DFT results

Crystal & Space group & System & observed & Functional & Remark & Calculated min. direct gap [eV] \\
\hline
ScYAl$_{2}$O$_{6}$ & P$\bar{3}$m1, #164 & pressurized to 2.5 GPa & - & PBE & - & 4.220 \\
rutile-type silicon(IV) oxide & - & pressurized to 9 GPa & SiO2 (P42/mnm) at ambient pressure: optical gap = 8.75 eV (single crystal, 290 K, optical absorption threshold) & GW (G0W0@PBE) & - & 8.326 \\
WMoS2Te2 & P3m1 & - & - & PBE0@PBE & - & 2.585 \\
ZrGeSi2O8 & C2 & -1.5% biaxial strain in the (100) plane & - & HSE06@PBE & - & 6.354 \\
Ba3Zr2S7 & I4/mmm & -2.4% biaxial strain in the (001) plane, other dimensions held & unstrained Ba3Zr2S7 (P42/mnm): band gap = 1.28 eV (single crystal, 295 K, photoluminescence peak) & PBE & - & 0.703 \\
SnSi$_{2}$Ge$_{3}$ & P3m1, #156 & ε_[0001] = -0.5%, uniaxial & - & r²SCAN & doubtful: the gap is so narrow that the bands may be crossed or inverted & 0.147 \\
Hf$_{2}$ZrS$_{2}$Se$_{4}$ & - & 2D slab, uniaxial ΔL/L$_{0}$ = +1.5% along the in-plane direction orthogonal to a shortest lattice vector & - & HSE06@PBE & - & 2.417 \\
ScTeCl & - & 2D slab, at the lattice parameters of GaTeCl & - & PW91 & - & 2.051 \\
TlI & Fm-3m & - & TlI (Cmcm): band gap = 2.79 eV & GW (G0W0@PBE) & - & 3.322 \\
InGaSTe & Pm, #6 & - & - & PBE & - & 1.137 \\
Pb2HfTiO6 & P4/mmm & at 3 GPa & - & HSE06 & - & 2.824 \\
GeSi$_{2}$O$_{6}$ & C2, #5 & - & - & SCAN & - & 5.081 \\
strontium zirconium trioxide & Imma, #74 & - & - & HSE06@PBE & - & 5.657 \\
SnGeSi$_{2}$O$_{8}$ & P1, #1 & +3% (001) biaxial strain & - & GLLB-SC & - & 5.944 \\
lithium metaantimonate & R$\bar{3}$, #148 & biaxially strained by -4.5% in the (11$\bar{2}$0) plane, cell otherwise fixed & - & PBE & - & 3.270 \\
Bi$_{3}$SbS$_{6}$ & - & 2D slab & - & HSE06 & - & 1.739 \\